{"compound": "3R-MoS₂", "space_group": "R3m", "system": "isolated sheet, 1-layer slab", "method": "PBE+D2", "calculated E_gap [eV]": 1.79}
{"compound": "Bi6Te6SeS2", "system": "sheet", "method": "PBE", "calculated E_gap [eV]": 0.91}
{"compound": "H₄MgCdO₄", "space_group": "C2/m", "method": "HSE06@PBE", "calculated E_gap [eV]": 4.17}
{"compound": "Nb₂VCN₂", "space_group": "I4/mmm", "method": "PBE+rVV10L", "calculated E_gap [eV]": 0.00}
{"compound": "BAlAsSb", "space_group": "R3m", "system": "(11-20) surface, 3.9 Å film", "method": "PBE", "calculated E_gap [eV]": 1.28}
{"compound": "SnBiSbTe₄", "space_group": "R3m", "method": "r2SCAN+rVV10", "calculated E_gap [eV]": 0.54}
{"compound": "BN", "space_group": "P-6m2", "system": "sheet, 3 layers", "method": "rev-vdW-DF2", "calculated E_gap [eV]": 4.39, "lab value": "BN (P-6m2): optical gap 5.83 eV (film, 1 layer, UV-vis absorption)"}
{"compound": "Si₆GeC₃Sn₂", "space_group": "P1", "method": "PBEsol", "calculated E_gap [eV]": 0.00}
{"compound": "ordered CdSe₀.₅Te₀.₅(112̄0) surface", "space_group": "P3m1", "system": "4.4 Å thick layer", "method": "PBEsol", "calculated E_gap [eV]": 2.32}
{"compound": "Hf₃Ge₃N₄O₆", "space_group": "Amm2", "method": "PBE", "calculated E_gap [eV]": 1.00}
{"compound": "MoWSi4", "space_group": "Cmmm", "system": "(100) surface, 6.8 Å film", "method": "LDA", "calculated E_gap [eV]": 0.00}
{"compound": "potassium tantalum bismuth oxide (K₂TaBiO₆)", "space_group": "Fm3̄m", "method": "r²SCAN", "calculated E_gap [eV]": 1.03}
{"compound": "Fe", "system": "thin film exposing the (001) face, thickness t ≈ 13 Å", "method": "WC", "calculated E_gap [eV]": 0.00}
{"compound": "In₆TeSSe₄", "space_group": "Cm", "system": "isolated sheet, N = 2 layers", "method": "HSE06@PBE", "calculated E_gap [eV]": 1.60}
{"compound": "MgCdSSe", "space_group": "R3m", "system": "(11-20) surface, 4.2 Å film", "method": "HSE06", "calculated E_gap [eV]": 3.60}
{"compound": "HfSi₂N₄", "space_group": "R3m", "method": "HSE06@PBE", "calculated E_gap [eV]": 3.50}
{"compound": "CuAl₄ intermetallic", "space_group": "I4/m", "system": "(001) face, 7.9 Å thick layer", "method": "PBEsol", "calculated E_gap [eV]": 0.00}
{"compound": "Ni2GeSi", "space_group": "Pmc21", "system": "(010) surface, 11.2 Å film", "method": "BLYP", "calculated E_gap [eV]": 0.00}
{"compound": "Ru₂CoPtAl₄ intermetallic", "space_group": "P4/mmm", "method": "WC", "calculated E_gap [eV]": 0.00}
{"compound": "hafnium zirconium vanadium nitride (Hf₂ZrVN₄)", "space_group": "Cmmm", "method": "HSE06", "calculated E_gap [eV]": 0.00}
{"compound": "beryllium zinc oxide (BeZnO₂)", "space_group": "I4̄2d", "method": "HSE06@PBE", "calculated E_gap [eV]": 4.44}
{"compound": "CdCl2", "space_group": "R-3m", "method": "rev-vdW-DF2", "calculated E_gap [eV]": 3.29, "lab value": "band gap 6.4 eV (single crystal, near-normal-incidence reflectance)"}
{"compound": "K2NiF4-type Ba₂ZrS₄", "method": "HSE06@PBE", "calculated E_gap [eV]": 1.63}
{"compound": "HgTe", "space_group": "F-43m", "system": "(110) surface, 9.4 Å film", "method": "PBE", "calculated E_gap [eV]": 0.66, "lab value": "bulk HgTe (zincblende, F-43m): band gap 0.0 eV (298 K, zero-gap, direct)"}